DFT results

[rev-vdW-DF2] Tl2O (space group R-3m, No. 166): theoretical density = 9.94 g/cm3, E_compound − E_competing phases = -85 meV atom⁻¹ [measured: density = 10.36 g/cm³ (rhombohedral)]
[r²SCAN] BaB4O7 (space group C2, No. 5): average volume per atom = 8.9 Å^3/atom
[HSE] CsK2Lu3O6 (space group C2/m, No. 12): calculated minimum direct band gap = 5.13 eV, theoretical density = 7.07 g/cm3, E_compound − E_competing phases = 23 meV atom⁻¹
[HSEsol] Tl2GeSe3 (space group P-1, No. 2): formation energy per atom = -0.40 eV per atom
[HSEsol] Li2CdSnS4 (space group I-4, No. 82): average volume per atom = 22.2 Å^3/atom [measured: Li2CdSnS4 (Pmn21): volume = 22.48 Å³/atom (296 K, diffraction)]
[r2SCAN+U] Li2NiFe2O5 (space group C2/m): net magnetic moment μ = 1.00 μB/atom
[r²SCAN] NaHf2BS2 (space group P-3m1, No. 164): net magnetic moment μ = 0.00 μB/atom
[GGA-PBE] Co2S (space group Fm-3m, No. 225): average volume per atom = 11.3 Å^3/atom
[r2SCAN+U] CoPtO3 (space group Fddd, No. 70): theoretical density = 8.82 g/cm3, E_compound − E_competing phases = 184 meV atom⁻¹
[r2SCAN+rVV10] Rb3Zn6Ge2Sb4 (space group I4/mmm, No. 139): theoretical density = 5.35 g/cm3, E_compound − E_competing phases = 121 meV atom⁻¹, cohesive energy = 2.31 eV per atom, total density of states (TDOS) at E_F = 0.28 per eV per atom
[r²SCAN] Mn3Cu3AsP2 (space group P-62m): average volume per atom = 14.1 Å^3/atom
[r²SCAN] NaPbGdCl6 (space group P-1, No. 2): net magnetic moment μ = 0.78 μB/atom